DFT results

Compound & Space group & System & Method & Atomic volume [Å3/atom] & observed \\
\hline
C2Hf7N2Zr & Pmm2, no. 25 & - & MACE-MPA-0 (machine-learned potential) & 16.1 & - \\
HgS2Zr & R-3m, no. 166 & - & vdW-DF-cx & 22.4 & - \\
Sc4Ge2N & I4/mmm & - & PET-OMat-S (machine-learned potential) & 18.5 & - \\
Hg3Mg2SSeTe3 & C222_1, no. 20 & - & r²SCAN & 31.6 & - \\
Co2FeNi2Pt & Cm, no. 8 & - & EAM (force field) & 11.4 & - \\
CuGeHf & P6_3/mmc, no. 194 & - & DFT-LDA & 15.2 & - \\
NTa & P6_3mc, no. 186 & - & GGA-PBEsol & 12.8 & NTa (P6/mmm): volume = 11.28 Å³/atom (diffraction) \\
Cu6TiY2 & P6/mmm, no. 191 & - & MACE-MPA-0 (machine-learned potential) & 17.0 & - \\
MgHfYAg & P4mm & - & PET-MAD-S 1.6 (machine-learned potential) & 22.9 & - \\
Mg2P4Sr3 & C2/m, no. 12 & +1% (100) biaxial strain & GGA-PBEsol & 24.2 & - \\
RuSi2 & Immm, no. 71 & - & r²SCAN & 14.0 & - \\
NaHg & R-3m & at 4 GPa & r²SCAN & 22.9 & NaHg (Cmcm) at ambient pressure: volume = 25.26 Å³/atom (diffraction) \\
BeHgS3SeZn2 & Cm, no. 8 & - & r²SCAN & 20.5 & - \\
In8IrLa2 & P4/mmm, no. 123 & - & PET-MAD-S 1.6 (machine-learned potential) & 24.9 & volume = 24.79 Å³/atom (293 K, diffraction) \\
CuIr3Zn4 & Cmmm, no. 65 & - & r²SCAN & 13.4 & - \\
GaLa2Te & Cmcm, no. 63 & - & AM05 & 30.5 & - \\
XeF2 & I4/mmm & - & r²SCAN+D3(BJ) & 20.9 & - \\
MoPt4Si6W & Pm, no. 6 & - & r²SCAN & 14.7 & - \\
GeNaNbO6Sr & F-43m, no. 216 & - & HSE & 11.4 & - \\
FeO6Sr2W & Fm-3m, no. 225 & AFM stacking of FM (111) layers & GGA-PBEsol & 11.5 & FeO6Sr2W (P21/c): volume = 12.57 Å³/atom (diffraction) \\
Te4Ti5 & I4/m, no. 87 & external pressure of 1 GPa & GGA-PBEsol & 20.3 & Te4Ti5 (I4/m) at ambient pressure: volume = 21.65 Å³/atom (diffraction) \\
MoTa4Zr & Amm2, no. 38 & - & EAM (force field) & 18.2 & - \\
Mg7Se5Te2 & R3m, no. 160 & +2% uniaxial strain parallel to [11-20] & GGA-PBEsol & 28.2 & - \\
CuAlF6 & P-3 & - & MACE-MPA-0+D3(BJ) (machine-learned potential) & 11.5 & - \\
AlMnRuZr & F-43m, no. 216 & - & PET-OMat-S (machine-learned potential) & 15.2 & - \\
IrSn & Pm-3m & - & GGA-PBEsol & 17.2 & IrSn (P63/mmc): volume = 19.05 Å³/atom (diffraction) \\
C5CrSi3Ta & P3m1, no. 156 & - & GGA-PBEsol & 11.1 & - \\
SSc2Te2 & R-3m, no. 166 & - & r²SCAN+rVV10 & 26.2 & - \\
HfN4WZr2 & C2/m, no. 12 & - & SevenNet-l3i5 (machine-learned potential) & 11.7 & - \\
As3Ga7P2Sb2 & Cm, no. 8 & external pressure of 2 GPa & PET-MAD-S 1.6+D3(BJ) (machine-learned potential) & 22.6 & - \\
PbPd & Cmcm, no. 63 & - & LAK & 24.3 & - \\
CuAu-type CuInS2 & - & - & rMS-RPBEl & 21.7 & CuInS2 (I-42d): volume = 21.22 Å³/atom (diffraction) \\